DFT results

| Formula | Symmetry | Case | Theory | Remark | Result | measured |
|---|---|---|---|---|---|---|
| MoPt2-type WPt2 | - | (011) slab, top layer Pt, then W | r2SCAN | - | surface energy σ 2.92 J m⁻² | - |
| tetragonal Al2AsP | P-4m2 | substitutional O on the As site, in the growth regime where the defect forms most readily | r2SCAN with HSE06 band edges | - | defect formation energy ΔHD,q (q = +1, EF = EV) 1.29 eV; defect formation energy ΔHD,q (q = -1, EF = EV) 4.42 eV | - |
| Cu6Hg3As4S12 | R3 | F on S's site, site 9b at 0.11 0.34 0.72, in the growth that favours it most | r2SCAN with HSE06 band edges | - | formation energy ΔEf with the Fermi level at the center of the bandgap 0.70 eV | - |
| Ba3AlO4F | Pnma | (100) surface, ending in O over Ba, from the bulk band edges | HSE06 | - | ionization potential (IP) 5.44 eV | - |
| PrY3S6 | P21/m | (001) surface, ending in S over YS | r2SCAN | 4f levels left out | mean of the two principal surface stresses (tension positive) 0.7 N/m | - |
| θ-alumina | - | H–Si defect pair (H_i–Si_Al) | HSE06 | at or just beyond a band edge in HSE06 | trap level Et − Ev (2-/0) 6.72 eV; trap depth Ec − Et (2-/0) -0.16 eV | - |
| orthorhombic Ta2Pt3Se8 | Pbam | substitutional Ti on the Ta site, in the growth regime where the defect forms most readily | r2SCAN with HSE06 band edges | - | formation energy ΔEf with the Fermi level at the center of the bandgap 0.34 eV | - |
| Sc3.75Mn1.25Ge3 | P63/mcm | randomly mixed alloy | r2SCAN | - | enthalpy of formation -0.71 eV/atom | - |
| orthorhombic Cd3TeS2 | Fdd2 | small electron polaron | r2SCAN+rVV10 | no self-trapped carrier was found | polaron self-trapping energy 0.00 eV | - |
| AgRuO4 | I41/a | (101) surface, ending in Ag over O | r2SCAN | - | mean of the two principal surface stresses (tension positive) 0.3 N/m | - |
| LaV0.25Sc0.75O3 | Pnma | random alloy | r2SCAN+U | - | mixing enthalpy 5.2 meV/atom; mixing enthalpy interaction parameter 0.138 eV per shared site; density ρ 5.94 g cm⁻³; relative volume of mixing ΔV_mix/V_Vegard 0.1 % | - |
| Na2Se3 | Pnma | P on Se's site, site 4c at 0.38 0.25 0.2 | DD-RSH-CAM | - | trap level Et − Ev (0/+) 0.31 eV; trap depth Ec − Et (0/+) 1.49 eV; trap level Et − Ev (-/0) 1.61 eV; trap depth Ec − Et (-/0) 0.19 eV | - |
| h-gallium telluride | - | - | r2SCAN+rVV10 | - | computed smallest valence-to-conduction band separation at the same k-point 1.15 eV; computed Eg (with SOC) 0.41 eV | GaTe (P63/mmc): smallest direct gap 1.45 eV (film, optical transmission) |
| BaAgSeF | P4/nmm | (101) surface, ending in Se over AgF | r2SCAN | - | surface energy σ 0.57 J m⁻² | - |
| tetragonal Ti8ON4 | P-4m2 | - | r2SCAN | - | V/N 11.5 Å³ per atom | - |
| tetragonal Sr3GeO5 | P4/ncc | substitutional Ni on the Ge site | r2SCAN with HSE06 band edges | further charges may be stable | E_ZPL (hole capture, initial charge -2) 3.04 eV; relaxation energy E_rel (hole capture, initial charge -2) 1.10 eV; average vibrational quantum for hole capture by a center of charge -2 55 meV; Huang–Rhys factor (lower bound) for hole capture in the -2 charge state 20.0; classical NMP hole-capture barrier (initial charge state -2) 0.87 eV; peak photon energy emitted if hole capture by the -2 charge state is radiative 1.95 eV | - |
| Hf2ZrPt4Sb4 | I-42m | Ge on Sb's site, site 4e at 0 0 0.27, in the growth that favours it most | r2SCAN with HSE06 band edges | - | formation energy ΔEf with the Fermi level at the center of the bandgap 0.42 eV | - |
| Ca4BiSbO | I4mm | (101) surface, ending in CaO over Ca, from the bulk band edges | r2SCAN+rVV10 | - | E_vac − E_CBM 1.26 eV | - |
| tetragonal Zn3BeTe4 | I-42m | Te monovacancy | r2SCAN+rVV10 with HSE06 band edges | further charges may be stable | E_ZPL (hole capture, initial charge -2) 1.59 eV; relaxation energy E_rel (hole capture, initial charge -2) 0.47 eV; average vibrational quantum for hole capture by a center of charge -2 20 meV; classical NMP hole-capture barrier (initial charge state -2) 0.68 eV; peak photon energy emitted if hole capture by the -2 charge state is radiative 1.12 eV; luminescence band width at 300 K for capture of a hole by the defect with charge -2 0.37 eV | - |
| monoclinic Li3Ta12O31 | Pm | (001) slab, top layer O, then LiTaO2 and O | r2SCAN | - | work function φ 5.03 eV | - |
| (Y0.979Sb0.021)2O3 | Ia-3 | randomly mixed alloy | r2SCAN | The cell didn't keep the structure that is given, since the atoms of one kind of site moved 0.13 Å together, so its values are those of a distorted form | average Y–O bond length 2.29 Å; average Sb–O bond length 2.36 Å | - |
| Sr4Sn3O10 | I4/mmm | (102) surface, ending in SnO2 over SrO, SrO, SnO2 and SrO, from the bulk band edges | r2SCAN | - | ionization potential (IP) 5.33 eV | - |
| orthorhombic BaSbO2Cl | Cmcm | substitutional Eu on the Sb site | r2SCAN with HSE06 band edges | further charges may be stable | luminescence band width at 300 K for capture of a hole by the defect with charge -1 0.46 eV | - |
| NaLaNiWO6 | P21/m | (010) surface, ending in half a plane of O over NaLaNiWO2 | r2SCAN+U | - | surface energy σ 1.09 J m⁻² | - |
| monoclinic AgGaSeS | Cc | (010) slab, top layer AgSe, then Ga | r2SCAN | - | surface energy σ 0.39 J m⁻² | - |
| trigonal Ba3CdTa2O9 (barium cadmium tantalate) | P-3m1 | interstitial H, in the growth regime where the defect forms most readily | r2SCAN with HSE06 band edges | - | defect formation energy ΔHD,q (q = +1, EF = EV) -1.72 eV; defect formation energy ΔHD,q (q = -1, EF = EV) 6.21 eV | - |
| MnAl0.75Ir0.25 | P4/mmm | randomly mixed alloy | r2SCAN | - | enthalpy of formation -0.37 eV/atom | - |
| monoclinic YSc5N6 | C2/m | Y monovacancy | r2SCAN with HSE06 band edges | - | trap level Et − Ev (3-/3+) 0.23 eV; trap depth Ec − Et (3-/3+) 0.72 eV | - |
| bixbyite indium oxide | Ia-3 | substitutional C on the O site | PBE0 | C_O(+6) may not be converged | metastable trap level Et − Ev (5+/6+) 1.84 eV | - |
| cubic ZnBe3Se4 | P-43m | (110) slab, top layer ZnBeSe2, then Se, from the bulk band edges | HSE06 | - | E_vac − E_CBM 2.73 eV | - |
| BN | F-43m | S on N's site next to a vacancy of N | HSE06 | S_N–v_N can rearrange into a lower defect; shallow levels aren't counted | most positive stable charge state 2 e | - |
| B2 ScIr | - | (100) slab, top layer Ir, then Sc | r2SCAN | - | work function φ 4.33 eV | - |